compound; symmetry; functional; remark; E_form [eV per atom]; experiment
Be2BrCl5Rb2; #8; r²SCAN; -; -1.89; -
Hg-Hf-Ti compound HgHf2Ti; #123; LDA; -; -0.14; -
Al4AsInP4; #160; optB86b-vdW; doubtful: it includes the strain energy of another functional's geometry; -0.51; -
TiAl3-type Pd3Ta; -; SCAN; -; -0.51; formation enthalpy = -144.4 kJ/mol (direct synthesis calorimetry at 1473 K)
bismuth aluminum oxide (BiAlO3); #148; r2SCAN+D3(BJ); -; -2.29; -
strontium lithium hafnium selenide (Sr2Li2HfSe5); #12; HSE; -; -1.76; -
manganese silicide (MnSi2); #123; SevenNet-l3i5 (machine-learned potential); -; -0.33; -
cesium vanadium sulfide (CsVS2); #15; GGA-PBEsol; -; -1.15; -
ZrAl2Ga; I4/mmm; MS2; doubtful: it includes the strain energy of another functional's geometry; -0.54; -
Li-Pd-Au compound LiPd2Au9; #164; r²SCAN; -; -0.19; -
GeLa2PTe2Y2; #10; PET-OMat-S (machine-learned potential); -; -1.43; -
Pt-In compound PtIn4; #221; GGA-PBEsol; -; -0.07; -